{"compound": "FeCaPbN₂", "space_group": "C2/m, #12", "method": "HSE06 hybrid DFT", "largest atomic spin magnetic moment [μB]": 2.668}
{"compound": "Zn₂CdO₃", "space_group": "P3m1, #156", "system": "+2.25% biaxial strain in the (10-10) plane", "method": "DFT (PBEsol)", "cell volume per atom [Å^3/atom]": 13.3}
{"compound": "B2 TiAu", "space_group": "Pm-3m", "system": "at 7.5 GPa", "method": "r²SCAN+rVV10", "DOS near E_F (about ±0.2 eV) [states/eV per atom]": 0.770, "mean magnitude of the group velocity on the Fermi surface [10⁵ m/s]": 3.618, "spin polarization P close to the Fermi level [%]": 19.97, "largest atomic spin magnetic moment [μB]": 0.852, "lab value": "TiAu (Pmma): ordered moment = 0.15 μB (for Ti, at 2 K, by neutron diffraction, on a polycrystal)"}
{"compound": "beta-Y₂NCl₃", "space_group": "C2/m, #12", "system": "+2.4% uniaxial strain along [010]", "method": "r2SCAN meta-GGA", "longest N bond length in the first coordination shell [Å]": 2.317, "mean lateral strain ε_lat [%]": -0.774}
{"compound": "Pt₂ZrSSe₅", "space_group": "P3m1, #156", "method": "r²SCAN+rVV10", "cell volume per atom [Å^3/atom]": 22.3}
{"compound": "In₂Co", "space_group": "Fddd, #70", "system": "at 7.5 GPa", "method": "r2SCAN meta-GGA", "lattice parameter a [Å]": 5.078, "lattice parameter b [Å]": 9.227, "c-axis length [Å]": 17.31, "density [g/cm³]": 9.452, "average nearest-neighbor distance [Å]": 2.608, "minimum pair distance r_min around Co sites [Å]": 2.597, "lab value": "In2Co (CuMg2 type, Fddd) at ambient pressure: density = 8.68 g/cm³; In2Co (Fddd): a = 5.3, b = 9.405, c = 17.858 Å (295 K, X-ray diffraction, on the paper's own axes)"}
{"compound": "SbFeO₃", "space_group": "Pnma, #62", "method": "PET-OMat-S (machine-learned potential)", "remark": "not the ground state; without LO-TO splitting", "top zone-centre optical mode [1/cm]": 534}
{"compound": "CuClI", "space_group": "P2₁/m, #11", "method": "r²SCAN-L", "DOS near E_F (about ±0.2 eV) [states/eV per atom]": 1.328}